Computed values

A (1 1 0)-oriented surface of MgO (7.5 Å film) was studied in PBE+D3(BJ), where its computed E_gap equals 1.88 eV. As measured, bulk MgO (Fm-3m) has a band gap of 7.6 eV.

Within SCAN, a (11-20)-oriented surface of AlGa2AsSb2 (space group P3m1) (4.2 Å film) is found to have a computed E_gap of 1.51 eV.

Bi4Se2S3Te (space group Cm) was studied in hybrid DFT (HSE06), where its computed E_gap equals 0.91 eV.

A (0 0 1)-oriented surface of Cd2P3I (space group C2/c) (14.7 Å film) was studied in DFT (r2SCAN) (remark: doubtful: a missing or small moment may come from starting with too little spin, or none), where its computed E_gap equals 0.00 eV. Experiment gives bulk Cd2P3I (C2/c) a band gap of 1.74 eV (powder).

Within DFT (PBEsol), Al4As3PO16 (space group I-4) is found to have a computed E_gap of 4.47 eV.

Within hybrid DFT (HSE06), a (1 1 0)-oriented surface of Si (5.8 Å film, hydrogen-capped) is found to have a computed E_gap of 2.22 eV. When bulk Si (cubic, Fd-3m) is measured, the band gap is 1.11 eV.

Within AM05, CoFe4 (space group I4/mmm) is found to have a computed E_gap of 0.00 eV.

Within DFT (PBEsol), a (11-20) film of AlGa2As3 (about 8 Å thick ({110} on the underlying cubic axes)) is found to have a computed E_gap of 0.98 eV.